TASK predicts that 2H-strontium nickelate has a m_e* of 1.55 m0.
vdW-DF-cx gives LaCuAuSn2 (space group I-4m2) (on the lattice of LaCuAuGe2) a DOS within ~0.2 eV of E_F of 0.261 states/eV per atom.
r2SCAN meta-GGA predicts that Zr3HfY4O14 (space group #166) (+1.5% biaxial strain parallel to (0001)) has a volume per atom of 13.3 Å³/atom.
DFT-LDA predicts that SiH8 (space group #119) (pressurized to 1 GPa) has a lowest zone-center optical phonon frequency (negative if imaginary) of 104.9 cm^-1.
GGA-PBEsol gives ZnHgSeTe (space group #1) (P1 site ordering, fraction of unlike pairs = 58%) an energy relative to the ordered Cc structure of 9.248 meV per atom.
EAM (force field) gives B2 PdAl (space group Pm-3m) (+0.8% biaxial strain in the (001) plane) a strain energy of -1.738 meV per atom and a direction-averaged in-plane stress σ_ip (positive for tension) of -2.346 GPa.
GGA-PBEsol predicts that SnTaBa2O6 (space group #123) has a volume per atom of 14.4 Å³/atom.
DFT-LDA predicts that Cu3Mo (space group #59) (lattice parameters set to MoNi3 values) has a DOS within ~0.2 eV of E_F of 0.842 states/eV per atom.
HSE06+D3 predicts that C4H2N4S4 (space group #15) (remark: doubtful) has a reciprocal of the direction-averaged inverse hole effective mass of 4.023 m0.
r2SCAN meta-GGA gives Sc3Ga (space group Immm) a volume per atom of 21.6 Å³/atom.
r2SCAN meta-GGA predicts that Cu4MgCaSr2Sb4 (space group #12) has a formation energy from the elements of -0.66 eV/atom.
HSE06+D3(BJ) predicts that hexagonal Sb2Te (space group #164) (under +3% shear between [11-20] and [1-100]) has a computed bandgap of 0.00 eV.
MACE-MPA-0 (machine-learned potential) gives WLi3O3H3 (space group #146) a lowest zone-center optical phonon frequency (negative if imaginary) of 170.9 cm^-1.
r2SCAN meta-GGA gives CB4Cl6O (space group R3m) (+1.5% shear strain between [0001] and [11-20]) (remark: doubtful) a reciprocal of the direction-averaged inverse hole effective mass of 4.372 m0.
revTPSS gives NaKRbSb (space group #187) a m_e* of 0.12 m0.
r2SCAN meta-GGA gives Heusler Fe2TiGe a B_0 of 235 GPa.
r2SCAN meta-GGA predicts that Al3Cu4PtNi2 (space group #156) (pressurized to 8 GPa) has an a of 3.950 angstrom, a cell length c of 9.719 angstrom, a calculated density of 8.188 g/cc, an avg. NN distance r_NN of 2.355 angstrom, a smallest first-neighbour distance of platinum of 2.518 angstrom and a d_max from Pt to its first coordination shell of 2.877 angstrom.
PET-OMat-S (machine-learned potential) gives PbV4C2As (space group #187) a volume per atom of 13.2 Å³/atom.
r²SCAN+rVV10 predicts that C12H28NiP2Se4 (space group P21/c) (at 6 GPa) (remark: doubtful) has a m_e* of 2.10 m0.
PET-OMAD-S+D3(BJ) (machine-learned potential) predicts that C5H5Br5 (space group #14) (pressurized to 8 GPa) has a volume per atom of 11.8 Å³/atom. Experimentally, C5H5Br5 (P21/c) at ambient pressure has a volume of 16.50 Å³/atom (150 K, diffraction).
rev-vdW-DF2 gives Mo2V2SeTe7 (space group #156) (lattice parameters set to W2Mo2SeTe7 values) a DOS within ~0.4 eV of E_F of 0.441 states/eV per atom, a spin polarization near E_F of -4.26 % and a max. atomic spin moment m_s of 0.840 μ_B.
HSE06+D3(BJ) gives 1T-germanium disulfide (space group #164) (remark: doubtful: it includes the strain energy of another functional's geometry) a total-energy difference E − E_P3121 of 17.20 meV per atom.
r2SCAN meta-GGA predicts that Mn3Ga2Si (space group Cmmm) has a DOS within ~0.2 eV of E_F of 0.419 states/eV per atom, a spin polarization near E_F of -17.94 %, a shear modulus (VRH average) of 76.74 GPa, a Young's modulus E in the Hill approximation of 191.8 GPa, a max. atomic spin moment m_s of 2.799 μ_B and a ν_VRH of 0.249.
GGA-PBEsol predicts that SnFe7 (space group #139) has a calculated density of 8.790 g/cc, an avg. NN distance r_NN of 2.464 angstrom, an a of 4.022 angstrom, a cell length c of 11.90 angstrom and a Sn-site bond length averaged over the 8 nearest neighbours of 2.581 angstrom.
r2SCAN meta-GGA predicts that Hf2TiWAlN5 (space group #44) (+2% strain applied along the [010] axis) has an a of 3.024 angstrom, a lattice parameter b of 4.449 angstrom, a cell length c of 15.44 angstrom, a calculated density of 10.96 g/cc, an avg. NN distance r_NN of 2.114 angstrom and a smallest first-neighbour distance of hafnium of 2.141 angstrom.
PET-OMat-S (machine-learned potential) gives In2Rh4CaBa (space group #10) (+3.6% biaxial strain parallel to (001)) a volume per atom of 26.0 Å³/atom.
PET-MAD-S 1.6+D3(BJ) (machine-learned potential) gives C6F4I2 (space group P21/c) (+2% biaxial strain in the (001) plane, other dimensions held) a strain energy of 0.915 meV per atom and a direction-averaged in-plane stress σ_ip (positive for tension) of 0.358 GPa.
MACE-MPA-0 (machine-learned potential) gives Zn4Cd2MgTe7 (space group #160) (+0.75% biaxial strain parallel to (0001)) a volume per atom of 32.8 Å³/atom.
r2SCAN meta-GGA predicts that NaBaLaBr6 (space group P3) has a single-crystal elastic constant C33 of 43.11 GPa, a single-crystal elastic constant C44 of 19.29 GPa, a ν_VRH of 0.303, an isotropic aggregate V_P of 3.242 km s⁻¹, a polycrystalline transverse sound velocity of 1.724 km s⁻¹ and a Debye temperature from elastic constants of 182.7 K.
DFT-LDA gives V3CP (space group #63) a DOS within ~0.2 eV of E_F of 0.750 states/eV per atom.
GGA-PBEsol predicts that MoNbCN (space group P4/mmm) has a DOS within ~0.4 eV of E_F of 0.578 states/eV per atom.
GGA-PBEsol predicts that GaPd6Ba2As (space group #166) (-1.5% strain applied along the [0001] axis) has a strain energy of 1.041 meV per atom and a σ_uniaxial (tensile > 0) of -1.048 GPa.